Simulation summary

| compound | symmetry | case | method | remark | result | lab value |
|---|---|---|---|---|---|---|
| HfV3Si4 | Pm | - | PET-OMat-S (machine-learned potential) | - | softest optical mode frequency at q = 0 (negative if unstable) 143.2 cm⁻¹ | - |
| Li4NbAu3O8 | C2/m | - | revPBE | - | E_f -1.15 eV atom⁻¹ | - |
| thortveitite-type magnesium diarsenate | - | (010) in-plane biaxial strain of +3% | r2SCAN | without LO-TO splitting | highest optical phonon frequency at Γ 959 cm⁻¹ | unstrained Mg2As2O7 (C2/m): highest zone-centre phonon 1006 cm⁻¹ (powder, highest infrared absorption maximum) |
| Mn4GaAlB4 | C2/m | (010) in-plane biaxial strain of +1% | LDA | - | electronic DOS in a window of about ±0.2 eV centered on the Fermi energy 0.699 states/eV per atom; degree of spin polarisation around EF 15.24 %; maximum site-projected spin moment 0.321 Bohr magnetons | - |
| ScZn2Te3F | P-6m2 | - | optB88-vdW | - | theoretical band gap Eg 0.00 eV | - |
| ZnSiN2 (zinc silicon nitride) | P3m1 | +1% strain applied along the [0001] axis | GW (G0W0 from PBE) | - | theoretical minimum direct energy gap 1.690 eV | - |
| RbC8 (rubidium graphite) | P6/mmm | (0001) in-plane biaxial strain of +2% | PBEsol | doubtful | energy difference ΔE with respect to the unstrained lattice 19.87 meV atom⁻¹ | - |
| CdZn5O6 | Cm | +2.4% biaxial strain in the (100) plane | PBE | - | lattice parameter along the a axis 17.00 Å; unit-cell parameter b 3.403 Å; lattice parameter c 5.506 Å; volumetric mass density 5.580 g cm⁻³; average nearest-neighbor distance ⟨dNN⟩ 2.023 Å; minimum distance from Cd to its nearest neighbors 2.181 Å | - |
| Li2FeNiO4 | I-4m2 | (110) in-plane biaxial strain of -1.6% | PBEsol | - | degree of spin polarisation around EF -50.95 %; maximum site-projected spin moment 2.666 Bohr magnetons; energy difference ΔE with respect to the unstrained lattice 3.794 meV atom⁻¹; average in-plane normal stress (+ tensile, − compressive) -4.366 GPa | - |
| TiSi2C2Sn | P3m1 | - | SevenNet-l3i5 (machine-learned potential) | without LO-TO splitting | highest optical phonon frequency at Γ 876 cm⁻¹ | - |
| high-pressure rhombohedral KO3Cl | - | lattice fixed to that of KO3Br | GW (G0W0 from PBE) | - | theoretical minimum direct energy gap 8.575 eV | unstrained KO3Cl (P21/m): band gap 8.0 eV (reflection and photoemission yield spectra) |
| CrFeIr4Ge2 | R-3m | - | r2SCAN | - | net magnetization 1.00 μB per atom | - |
| IrCu | P-6m2 | - | PBEsol | - | lattice parameter along the a axis 2.654 Å; lattice parameter c 4.275 Å; volumetric mass density 16.29 g cm⁻³; average nearest-neighbor distance ⟨dNN⟩ 2.630 Å; minimum distance from Cu to its nearest neighbors 2.630 Å; longest Cu–X distance (X = first-shell neighbor) 2.654 Å | - |
| CdZnO2 | R3m | - | B3LYP | - | theoretical minimum direct energy gap 1.704 eV | - |
| GaAlInP3 | P1 | - | PBEsol | - | E_f -0.38 eV atom⁻¹ | - |
| YZrS2 | R-3m | at a pressure of 6 GPa | PBE | - | average volume per atom 18.5 Å3/atom | - |
| TiSi5N8 | I-4 | - | GFN1-xTB (tight binding) | - | CBM effective mass 3.92 m_e | - |
| Pt2S3Se | P3m1 | - | r2SCAN+rVV10 | - | CBM effective mass 0.28 m_e | - |
| rock-salt CaS | Fm-3m | -1% uniaxial strain along [001] | WC | doubtful: it includes the strain energy of another functional's geometry | energy difference ΔE with respect to the unstrained lattice -0.576 meV atom⁻¹ | - |
| hexagonal lanthanum sesquioxide | P-3m1 | -2.4% equibiaxial strain in (0001), other strain components zero | PBE | without LO-TO splitting | highest optical phonon frequency at Γ 454 cm⁻¹ | unstrained La2O3 (P-3m1): highest zone-centre phonon 408 cm⁻¹ (single crystal, Raman spectroscopy) |
| HfCrO4 | P21/c | - | PBE+U | - | average volume per atom 11.2 Å3/atom | - |
| PtSn | Pm-3m | lattice fixed to that of CoSn | PBEsol | - | electronic DOS in a window of about ±0.2 eV centered on the Fermi energy 0.275 states/eV per atom; mean Fermi speed 10.77 10⁵ m/s; polycrystalline shear modulus in the Voigt-Reuss-Hill approximation 37.25 GPa; modulus of elasticity (Hill average) 108.3 GPa; elastic stiffness constant C11 396.7 GPa; elastic stiffness constant C12 382.2 GPa | - |
| BaBrI | - | 2D sheet | HSEsol | doubtful | electron affinity χ 2.40 eV | - |
| TiGe2O6 | C2 | - | MACE-MPA-0 (machine-learned potential) | - | E_f -2.26 eV atom⁻¹ | - |
| TaNbAsP | Imm2 | +1.5% biaxial strain in the (010) plane | PBE | - | theoretical band gap Eg 0.00 eV | - |
| Co2PBr | P3m1 | - | rev-vdW-DF2 | - | volumetric mass density 5.255 g cm⁻³; average nearest-neighbor distance ⟨dNN⟩ 2.227 Å; lattice parameter along the a axis 3.499 Å; lattice parameter c 6.816 Å; mean radius of the first coordination shell around the cobalt site 2.152 Å | - |
| Sn5Pb3O8 | P4mm | - | MACE-MPA-0 (machine-learned potential) | doubtful: it includes the strain energy of another functional's geometry | E_f -1.35 eV atom⁻¹ | - |
| In2ScAlO6 | P-6m2 | - | r2SCAN | - | elastic stiffness constant C33 293.3 GPa; elastic stiffness constant C44 88.02 GPa; Poisson's ratio (Voigt–Reuss–Hill average) 0.321; speed of sound (longitudinal, polycrystalline) 7.188 km/s; polycrystalline shear wave velocity 3.691 km/s; θD^el 539.6 K | - |
| Nb3MoSi8 | P2/m | - | PET-OMAD-S (machine-learned potential) | without LO-TO splitting | highest optical phonon frequency at Γ 343 cm⁻¹ | - |
| GaN5O14 | I-4 | (001) in-plane biaxial strain of +4.5% | MACE-MPA-0+D3(BJ) (machine-learned potential) | - | energy difference ΔE with respect to the unstrained lattice 3.592 meV atom⁻¹; average in-plane normal stress (+ tensile, − compressive) 0.929 GPa | - |
| CuAu-ordered GaAlAs2 | P-4m2 | - | MACE-MPA-0 (machine-learned potential) | - | ΔE relative to Cm -1.09 meV atom⁻¹ | - |
| AsS (arsenic(II) sulfide) | P63/mmc | - | LDA | doubtful: it includes the strain energy of another functional's geometry | ΔE relative to P21/c 277.5 meV atom⁻¹ | - |